Computed values

ordered Ga<sub>0.8</sub>Al<sub>0.2</sub>Sb (R3m, No. 160) was studied in DFT-PBEsol, where its lattice constant a equals 4.328 Å, its lattice constant c equals 52.87 Å, its density equals 5.311 g/cm³, its mean distance to the nearest neighbour equals 2.646 Å and its shortest distance between two atoms equals 2.643 Å.
Within DFT-PBE, a freestanding sheet of ordered ZrS<sub>1.5</sub>Te<sub>0.5</sub> (remark: doubtful) is found to have a work function of 5.0 eV.
Within DFT-r2SCAN, Ga<sub>3</sub>In<sub>2</sub>AsSb<sub>4</sub> (Cm, No. 8) is found to have a mean distance from In to its 4 nearest neighbours of 2.776 Å.
The (110) facet of chromium silicide CrSi<sub>2</sub> (I4/mmm, No. 139) (film 13.1 angstroms in thickness) was studied in DFT-PBE (remark: doubtful), where its calculated band gap equals 0.0 eV. In experiments on bulk CrSi2 (hexagonal C40, P6222), the band gap is 0.4 eV (quoted from earlier experiments).
Within rigid-ion Morse (force field), the (100) surface of Sr2TiSnO6 (I4/m) (11.2 Å film) (remark: doubtful) is found to have a surface energy of 1.7 J/m².
Within DFT-PBEsol, tin incorporated on the zirconium sublattice (SnZr) in ZrSiS (P4/nmm, No. 129) (1-in-8 doping, with -2.4% equibiaxial strain parallel to (001)) is found to have a calculated gap between filled and empty levels of 0.000 eV.
Within rev-vdW-DF2, a sheet of Pb3CSe (P3m1) (2 layers) is found to have a mean distance to the nearest neighbour of 2.667 Å, a height between the outermost atoms of 17.27 Å and a mean spacing of the layers of 10.21 Å.
WMo3N2 (Imm2) was studied in DFT-PBE, where its volume equals 12 Å³ per atom.
Within r2SCAN+SOC, the (11-20) facet of AgCuAl<sub>2</sub> intermetallic (P-6m2, No. 187) (film 4.3 angstroms in thickness) (remark: doubtful) is found to have a density of states within about 0.2 eV of the Fermi level of 0.458 states/eV per atom.
Fe substituting for Ni in CoPt2NiSi4 (Pm) (1 in 4) was studied in DFT-PBEsol, where its substitution energy equals 0.0 eV.
Within DFT-r2SCAN, barium incorporated on the cesium sublattice (BaCs) in rock salt CsCl (Fm-3m, No. 225) (substitution level 1/16) is found to have a lattice constant a of 6.968 Å, a mean distance from the doped site to its 6 nearest neighbours of 3.139 Å and a change in volume per atom of -1.742 %.
Within DFT-PBE, tantalum incorporated on the titanium sublattice (TaTi) (site 3 of 3) in HfTi<sub>3</sub>Si<sub>2</sub>Ge<sub>2</sub> (Pm, No. 6) (doped with 16.7% tantalum) (remark: doubtful: the average over energy may be far from the value at the Fermi level itself, and can even change the other way) is found to have a density of states within about 0.4 eV of the Fermi level of 0.478 states/eV per atom.
A neutral sulfur vacancy (VS) in wurtzite ZnS (36-atom cell, Zn-rich growth conditions) was studied in MACE-MPA-0 (machine-learned potential), where its defect formation energy equals 2.3 eV.
Within rigid-ion Morse (force field), SnGe<sub>2</sub>SiO<sub>8</sub> (P-1, No. 2) is found to have a volume of 10 Å³ per atom.
Within DFT-PBEsol, a neutral tantalum vacancy (VTa) in tantalum titanium carbide Ta<sub>2</sub>TiC<sub>3</sub> (I4/mmm, No. 139) (30-atom simulation cell, with respect to the elemental phases) is found to have a defect formation energy of 5.7 eV.
Within PET-OMat-S (machine-learned potential), CdMnSeTe (R3m, No. 160) (remark: not the ground state; without LO-TO splitting) is found to have a top optical phonon of 172 cm⁻¹.